DFT results

Crystal	Space group	experiment	Method	Cell volume per atom [Å³ per atom]
TiCuGeAs	No. 129	-	r2SCAN meta-GGA	15.2
ordered Mg0.5Cd0.5O	No. 166	-	r2SCAN meta-GGA	11.2
Zr2TaTe6	No. 12	-	r2SCAN meta-GGA	31.0
WAlSi	No. 153	-	r2SCAN meta-GGA	14.2
ordered Ba3Sb0.5P1.5	No. 122	-	r2SCAN meta-GGA	37.9
monoclinic niobium(IV) telluride	-	volume = 26.20 Å³/atom (diffraction)	r2SCAN+rVV10	26.6
Ta4GaSi	P4/mcc	-	r2SCAN meta-GGA	16.4
Sc2MoAl3	R-3m	-	r2SCAN meta-GGA	18.1
Ni2Ir	No. 63	-	r2SCAN meta-GGA	11.9
Ta3SiN	No. 63	-	r2SCAN meta-GGA	13.9
Hf2NiAl3	R-3m	-	r2SCAN meta-GGA	16.1
CdBeS2	I-42d	-	r2SCAN meta-GGA	19.0
La3Ni4P4	No. 71	-	r2SCAN meta-GGA	17.3
LaTc2Ge2	No. 12	-	r2SCAN meta-GGA	19.4
Cs2GeO2Se	No. 57	-	r2SCAN+rVV10	27.0
Ti8N5	No. 115	-	r2SCAN meta-GGA	11.5